DFT results

[r2SCAN-L] fluorite-type PbF₂ (remark: without LO-TO splitting): maximum zone-center phonon frequency (no LO-TO splitting) = 244 cm-1 [lab value: highest zone-centre phonon 257 cm⁻¹ (300 K, Raman scattering)]
[AM05] InCuTe₂ (I-42d, No. 122): stiffness matrix element C33 = 65.5 GPa, stiffness matrix element C44 = 28.9 GPa, stiffness matrix element C66 = 29.5 GPa
[r2SCAN+rVV10] Ni₂LuB₂C (I4/mmm, No. 139): lattice constant a = 3.431 Å, lattice parameter c = 10.523 Å [lab value: a = 3.464, c = 10.631 Å (diffraction)]
[rVV10] zircon VTbO₄: ΔE_f = -3.23 eV atom⁻¹
[HSE06+D3] ZnAs2 (P21/c): calculated electronic band gap = 0.97 eV [lab value: band gap 0.9 eV (298 K)]
[r2SCAN0] BiCsGeS₄ (P2₁/c, No. 14): calculated electronic band gap = 3.80 eV [lab value: BiCsGeS4 (monoclinic): band gap 2.28 eV]
[DFT-PBEsol] α-La: lattice constant a = 3.658 Å, lattice parameter c = 11.718 Å [lab value: a = 3.75 Å (hcp, 298 K)]
[CAM-B3LYP] Tl2TeBr6 (P4/mnc), on the r2SCAN+rVV10 structure: calculated E_g (direct) = 5.24 eV [lab value: optical gap 2.06 eV (optical)]